DFT results

With PBE, we obtain for NiCu2 [Immm, No. 71] (remark: doubtful: it includes the strain energy of another functional's geometry) an enthalpy of formation of 0.04 eV per atom.

Calculations on Ti5Nb [Pmmm, No. 47] with PET-MAD-S 1.6 (machine-learned potential) (remark: doubtful: it relaxed to a cell whose proportions differ from the given one's by over 8%) yield an enthalpy of formation of 0.08 eV per atom.

Calculations on LaScHf2O7 [Immm, No. 71] (C2-type order, 67% pairs of dissimilar atoms) with revPBE (remark: doubtful: it includes the strain energy of another functional's geometry) yield an enthalpy of formation of -3.23 eV per atom.

Calculations on RuWO5 [Amm2, No. 38] with vdW-DF-cx (remark: doubtful: it includes the strain energy of another functional's geometry) yield an enthalpy of formation of -1.62 eV per atom.

Calculations on Hg3Zn3SeTe5 [P3m1, No. 156] with r²SCAN yield an enthalpy of formation of -0.36 eV per atom.

With r²SCAN, we obtain for Sr2SnPbO6 [P4/mmm, No. 123] an enthalpy of formation of -2.12 eV per atom.

In experiments on RhO2 (P42/mnm), the formation enthalpy is -244.9 kJ/mol (powder, 298.15 K, solid-state EMF cell). With PBEsol, we obtain for RhO2 [I41/amd] (remark: doubtful) an enthalpy of formation of -0.72 eV per atom.

As measured, CdSnAs2 (I-42d) has a formation enthalpy of -60.7 kJ/mol. With r²SCAN, we obtain for cadmium tin arsenide [Aem2, No. 39] an enthalpy of formation of -0.18 eV per atom.

With MACE-MPA-0 (machine-learned potential), we obtain for Ni2GeSi2 [I4/mmm, No. 139] (remark: doubtful: it relaxed to a cell whose proportions differ from the given one's by over 8%) an enthalpy of formation of -0.13 eV per atom.

Calculations on Y3Sc2InN6 [P3m1, No. 156] with PET-OMat-S+D3(BJ) (machine-learned potential) yield an enthalpy of formation of -1.62 eV per atom.

Calculations on K2SnGeI6 [Pm, No. 6] with PET-MAD-S 1.6 (machine-learned potential) yield an enthalpy of formation of -1.06 eV per atom.

Calculations on Si2SSe3 [C2, No. 5] with PBEsol yield an enthalpy of formation of -0.47 eV per atom.

With PET-MAD-S 1.6 (machine-learned potential), we obtain for ZrVSi2 [Immm, No. 71] an enthalpy of formation of -0.32 eV per atom.

With LDA, we obtain for KBaZrNbO6 [F-43m] (remark: doubtful: it includes the strain energy of another functional's geometry) an enthalpy of formation of -3.30 eV per atom.

Calculations on Na2TaNbO6 [Pm, No. 6] with PBEsol yield an enthalpy of formation of -2.63 eV per atom.

With PET-OMAD-S (machine-learned potential), we obtain for TiTaN2 [P4/mmm] an enthalpy of formation of -1.55 eV per atom.

Calculations on BiPb2TaO6 [Pmm2] with LDA (remark: doubtful: it includes the strain energy of another functional's geometry) yield an enthalpy of formation of -1.93 eV per atom.

With r2SCAN+rVV10, we obtain for Pt3Ni3GeSi2 [Pm, No. 6] (remark: doubtful: it includes the strain energy of another functional's geometry) an enthalpy of formation of -0.53 eV per atom.

With PET-OMAD-S (machine-learned potential), we obtain for KLuAg8Sb4 [C2/m, No. 12] an enthalpy of formation of -0.15 eV per atom.

Calculations on TlInV2O6 [R-3, No. 148] (R-3-type order, 100% pairs of dissimilar atoms) with PBEsol yield an enthalpy of formation of -1.61 eV per atom.

Calculations on MnFe2PdNi12 [R-3m, No. 166] with PBEsol yield an enthalpy of formation of -0.04 eV per atom.

With PBEsol, we obtain for PdAuSn8 [C222] an enthalpy of formation of -0.22 eV per atom.

Calculations on CrFePtPd [Pmm2, No. 25] with PBEsol yield an enthalpy of formation of -0.11 eV per atom.

With PBEsol, we obtain for yttrium oxyselenide [I4/mmm, No. 139] an enthalpy of formation of -3.17 eV per atom.